At the PET-OMat-S+D3(BJ) (machine-learned potential) level, NaAgSe in Pnma (pressure: 8 GPa) shows a cell volume per atom of 18.1 Å³ per atom.
At the PET-OMat-S (machine-learned potential) level, Cs2Ba3Sr3 in R3m (+1% uniaxial strain along [0001]) shows a cell volume per atom of 67.7 Å³ per atom.
At the MACE-MPA-0+D3(BJ) (machine-learned potential) level, Ca2InSbO6 in P4/mmm shows a cell volume per atom of 13.5 Å³ per atom.
As measured, unstrained MnFeAs (P4/nmm) has a volume of 14.00 Å³/atom (diffraction). According to GGA-PBEsol, MnFeAs in P4/nmm (+0.5% biaxial strain parallel to (001)) has a cell volume per atom of 12.9 Å³ per atom.
According to GGA-PBE, hexagonal barium zirconium selenide has a cell volume per atom of 29.2 Å³ per atom.
As measured, Ni (Fm-3m) has a volume of 10.94 Å³/atom (293 K, diffraction). At the GGA-PBEsol level, Ni in Fm-3m shows a cell volume per atom of 10.4 Å³ per atom.
At the Stillinger-Weber (force field) level, CdZn5S6 in R3m (-1% axial strain in the [0001] direction) shows a cell volume per atom of 20.5 Å³ per atom.
At the GGA-PBE level, KMo3S3 in P6_3/m (-0.5% biaxial strain parallel to (0001)) shows a cell volume per atom of 22.0 Å³ per atom.
According to GGA-PBEsol, Tl5AlBi6 in I4/mmm has a cell volume per atom of 29.2 Å³ per atom.
At the EAM (force field) level, Al2Mo in P-3m1 (remark: doubtful) shows a cell volume per atom of 17.7 Å³ per atom.
According to RPBE, ordered CuIn0.5Ga0.5O2 in P2/m has a cell volume per atom of 13.2 Å³ per atom.
At the vdW-DF-C09 level, Ga4N in Pm-3m shows a cell volume per atom of 16.5 Å³ per atom.
At the GGA-PBEsol level, MnAl2Te4 in Fmm2 (-1.6% biaxial strain parallel to (001)) shows a cell volume per atom of 29.7 Å³ per atom.
According to GGA-PBEsol, In2GaAlP4 in Cm has a cell volume per atom of 22.8 Å³ per atom.
At the GGA-PBE level, ordered PbZr0.5Ti0.5O3 in Pmm2 (-1% axial strain in the [001] direction) shows a cell volume per atom of 14.3 Å³ per atom.
According to GGA-PBEsol, ordered In0.5Al0.5P0.5Sb0.5 in R3m has a cell volume per atom of 27.2 Å³ per atom.
As measured, PbTiO3 (P4mm) at ambient pressure has a volume of 12.62 Å³/atom (298 K, diffraction). At the GGA-PBEsol level, cubic lead titanate (pressure: 4 GPa) shows a cell volume per atom of 11.8 Å³ per atom.
Experiment gives MgO (Fm-3m) a volume of 9.35 Å³/atom (300 K, diffraction). According to PBE+D3(BJ), rock-salt magnesium oxide has a cell volume per atom of 9.3 Å³ per atom.
When InN (P63mc) is measured, the volume is 15.39 Å³/atom (diffraction). At the r²SCAN level, w-indium nitride shows a cell volume per atom of 15.6 Å³ per atom.
At the r2SCAN+rVV10 level, PbZn5Se3Te3 in P3m1 shows a cell volume per atom of 27.3 Å³ per atom.
According to PET-OMAD-S (machine-learned potential), ordered Cd0.5Zn0.5Se0.5Te0.5 in P3m1 has a cell volume per atom of 28.1 Å³ per atom.
At the optB88-vdW level, half-Heusler titanium cobalt antimonide (-2.4% axial strain in the [110] direction) shows a cell volume per atom of 16.8 Å³ per atom.
As measured, NdFeO3 (Pnma) at ambient pressure has a volume of 11.82 Å³/atom (293 K, diffraction). According to rigid-ion Morse (force field), NdFeO3 in Pm-3m (at 20 GPa) (remark: not the ground state) has a cell volume per atom of 10.9 Å³ per atom.
At the GGA-PBEsol level, ordered Sn0.25Ge0.75Te in R-3m (+0.8% biaxial strain parallel to (10-10)) shows a cell volume per atom of 27.3 Å³ per atom.